formula & space group & system & theory & remark & result & experiment \\
\hline
trigonal Sn3Cu7Ni2 & P3m1 & pressure: 5 GPa & r2SCAN meta-GGA & - & lattice parameter a 4.206 Å; lattice constant c 10.37 Å; density 9.600 g/cm³; mean NN distance 2.552 Å; shortest Sn nearest-neighbour distance 2.533 Å; longest Sn bond length in the first coordination shell 3.055 Å & - \\
BNH2 & P43212 & - & rVV10 & without LO-TO splitting & highest phonon wavenumber at q = 0 (without LO–TO splitting) 3476 cm⁻¹ & highest zone-centre phonon = 3442 cm⁻¹ (105 K, ATR infrared spectroscopy) \\
orthorhombic PdS2 & Pnnm & +3.6% (100) biaxial strain, out-of-plane dimension fixed & SevenNet-l3i5 (machine-learned potential) & - & elastic strain energy 30.18 meV atom⁻¹; average in-plane stress (tensile positive) 6.646 GPa & - \\
tetragonal Hg2PoTe & P4/mmm & uniaxial strain ∥ [110]: +2% & GGA-PBEsol & - & D(E) averaged from about 0.2 eV below to about 0.2 eV above E_F 0.580 states/eV per atom; average electron speed at the Fermi level 8.226 10⁵ m/s; elastic strain energy 3.275 meV atom⁻¹; σ (uniaxial, tension positive) 1.658 GPa & - \\
orthorhombic Mn2B2Si & Cmmm & - & PET-OMat-S (machine-learned potential) & - & cell volume per atom 8.7 Å³/atom & - \\
monoclinic WMnSr2O6 & P2_1/c & (100) plane strained biaxially by +1.6% & r2SCAN meta-GGA & not the ground state & largest single-site spin moment (m_max) 4.342 μB; elastic strain energy 4.885 meV atom⁻¹; average in-plane stress (tensile positive) 3.764 GPa & unstrained WMnSr2O6 (P21/c): ordered moment = 4.54 μB (for Mn, 2.4 K, neutron powder diffraction) \\
orthorhombic Ni3Co3FeMn & Cccm & (001) plane strained biaxially by -2% & r2SCAN meta-GGA & - & longest Fe bond length in the first coordination shell 2.528 Å; lattice strain Δd/d_0 of the (001) planes 2.648 % & - \\
orthorhombic Zn2PbO3 & Immm & pressure: 5 GPa & DD-RSH-CAM+SOC & - & computed E_g^dir 3.007 eV & - \\